Calculated properties

## Al2B3 (space group R-3m)
r²SCAN results
theoretical Eg: 0.00 eV

## ZrMoRu2P2 (space group P21/m)
r²SCAN results
theoretical Eg: 0.00 eV

## YCuTe2 (space group P3m1, No. 156)
HSE06 results
theoretical Eg: 1.19 eV
experiment: YCuTe2 (low-temperature trigonal, P-3m1): band gap = 0.6 eV (ceramic)

## Li2HfO3 (space group C2/c)
HSE06 results
theoretical Eg: 6.02 eV

## diruthenium phosphide (space group Pnma, No. 62)
r²SCAN results
theoretical Eg: 0.00 eV

## LiSiBO4 (space group C222_1, No. 20)
DD-r2SCANH results
theoretical Eg: 10.57 eV

## RbPb2F5 (space group I4/mcm, No. 140)
HSE06 results
theoretical Eg: 5.24 eV

## Ag5Ga5Te6S4 (space group C222)
DD-r2SCANH with spin-orbit coupling results
theoretical Eg: 1.27 eV

## YAgTe2 (space group Pnma, No. 62)
HSE06 results
theoretical Eg: 1.75 eV

## Cs3GaSe3 (space group P2_1/c, No. 14)
HSE06 results
theoretical Eg: 3.26 eV

## SrCa4O5 (space group C2/m)
GW (G0W0 from r2SCAN) results
theoretical Eg: 6.29 eV

## PrIr2P2 (space group P4/nmm)
r²SCAN results
remark: 4f levels left out
theoretical Eg: 0.00 eV

## PtIrCl8 (space group C2/m, No. 12)
HSE06 results
theoretical Eg: 1.99 eV

## LiAu(IO3)4 (space group C2, No. 5)
r²SCAN results
theoretical Eg: 2.63 eV

## Pb2Bi2U2O11 (space group Pm, No. 6)
r²SCAN results
theoretical Eg: 1.54 eV

## Na3InCl6 (space group P2_1/c, No. 14)
r2SCAN+rVV10 results
theoretical Eg: 4.40 eV